| formula | space group | case | lab value | method | remark | maximum zone-center phonon frequency (no LO-TO splitting) [cm⁻¹] |
|---|---|---|---|---|---|---|
| vacancy-ordered double perovskite rubidium hexachlorotitanate | - | - | - | DFT-r2SCAN | without LO-TO splitting | 329 |
| C15 YIr2 | Fd-3m | -1.5% biaxial strain in the (001) plane | - | DFT-PBEsol | without LO-TO splitting | 234 |
| KPb2 | Fd-3m | - | - | DFT-PBE | without LO-TO splitting | 96 |
| Li2CuIn | Fm-3m | - | - | DFT-PBEsol | without LO-TO splitting | 398 |
| 3R graphite (carbon) | - | +2% biaxial strain in the (0001) plane, other dimensions held | unstrained C (diamond, Fd-3m): highest zone-centre phonon 1332 cm⁻¹ (single crystal, Raman) | rev-vdW-DF2 | without LO-TO splitting | 1439 |
| Ta3VO10 | Pm | +0.75% biaxial strain in the (100) plane | - | DFT-PBEsol | without LO-TO splitting | 962 |
| rock-salt yttrium monoselenide | - | - | - | DFT (LDA) | without LO-TO splitting | 222 |
| wurtzite indium arsenide | - | - | InAs (P63mc): highest zone-centre phonon 217.2 cm⁻¹ (nanostructure, 78 K, Raman scattering) | DFT (LDA) | without LO-TO splitting | 222 |
| TiMo3Se8 | P-6m2 | - | - | optB88-vdW | without LO-TO splitting | 328 |
| rock-salt cesium bromide | Fm-3m | - | CsBr (Pm-3m): highest zone-centre phonon 76.39 cm⁻¹ (measured phonon dispersion) | DFT-PBEsol | without LO-TO splitting | 72 |
| 2H-tungsten diselenide | - | +3% biaxial strain in the (0001) plane, other dimensions held | unstrained WSe2 (P63/mmc): highest zone-centre phonon 310 cm⁻¹ (resonant Raman scattering) | GFN1-xTB (tight binding) | without LO-TO splitting | 298 |
| MoCrS4 | P-6m2 | +2.4% biaxial strain in the (0001) plane | - | r²SCAN+rVV10 | without LO-TO splitting | 486 |